When NbSe2 (P63/mmc) is measured, the work function is 5.9 eV. We ran GGA-PBE on an ultrathin sheet of NbSe2 (niobium diselenide) in P63/mmc (2 monolayers) and found that its E_vac − E_F is 5.6 eV.
When the (11-20) surface of ZrTiN2 in R-3m (6.3 Å film) is calculated with GGA-PBE, the E_vac − E_F is 2.9 eV.
Experimentally, the (10-10) surface of Ru (P63/mmc) has a work function of 4.6 eV (single crystal, (10-10) face, recommended from several methods). When a (10-10)-oriented surface of hcp ruthenium in P63/mmc (film thickness 7.0 Å) is calculated with DFT-LDA, the E_vac − E_F is 5.2 eV.
When a (110)-oriented surface of ordered Hf0.5Zr0.5N in P4/mmm (film thickness 9.0 Å) is calculated with PW91, the E_vac − E_F is 2.1 eV.
When the (001) surface of CoNiGeSi in P21/m (17.6 Å film) is calculated with DFT-LDA, the E_vac − E_F is 4.7 eV.
When a film with its surfaces parallel to the (110) planes of Fe (iron) (thickness ~8 Å, Ru replacing the outermost Fe atoms) is calculated with DFT-LDA, the E_vac − E_F is 5.5 eV.
When a (100)-oriented surface of intermetallic CrFe4 in C2/m (film thickness 5.7 Å) is calculated with GGA-PBEsol, the E_vac − E_F is 4.1 eV.
We ran GGA-PBEsol on a (11-20)-oriented surface of ordered Zr0.5Ti0.5Ge in P-6m2 (film thickness 4.0 Å) and found that its E_vac − E_F is 4.2 eV.